DFT results

| crystal | symmetry | case | theory | theoretical lowest direct bandgap [eV] | measured |
|---|---|---|---|---|---|
| TlZnInI2Br4 | C2 | - | DD-PBE0+SOC | 3.428 | - |
| orthorhombic ordered Mg0.8Cd0.2S0.2Se0.8 | Imm2 | - | r2SCAN+D3(BJ) | 2.856 | - |
| rhombohedral AlSiS | R-3m | at 1 GPa | r2SCAN+rVV10 | 1.969 | - |
| 2H-AlCuO2 | P63/mmc | -4.5% uniaxial strain along [1-100] | DD-RSH-CAM | 4.928 | - |
| BiGaO3 | Pcca | -1.2% uniaxial strain along [001] | DFT-r2SCAN | 2.489 | - |
| rock-salt PbSe | Fm-3m | - | HSE12 | 0.930 | smallest direct gap 0.29 eV (rocksalt, 300 K, direct) |
| Ba2OTe | P4/nmm | +4.5% shear strain between [001] and [100] | CAM-B3LYP | 5.383 | unstrained Ba2OTe (P4/nmm): band gap 2.93 eV (single crystal, optical absorption edge) |
| orthorhombic ordered AlP0.4As0.6 | Imm2 | - | r2SCAN0 | 3.113 | - |
| CsRb3Tl2In2Te4 | Pm | - | PBE0-1/3 | 2.733 | - |
| tetragonal CdSr2Se2F2 | P-4m2 | - | DD-r2SCANH | 3.833 | - |
| rhombohedral ordered Mg0.6Zn0.4O | R-3m | at 6 GPa | DFT-HSE06 | 4.969 | - |
| tetragonal RbNaSe (rubidium sodium selenide) | P4/nmm | - | B1WC | 2.978 | - |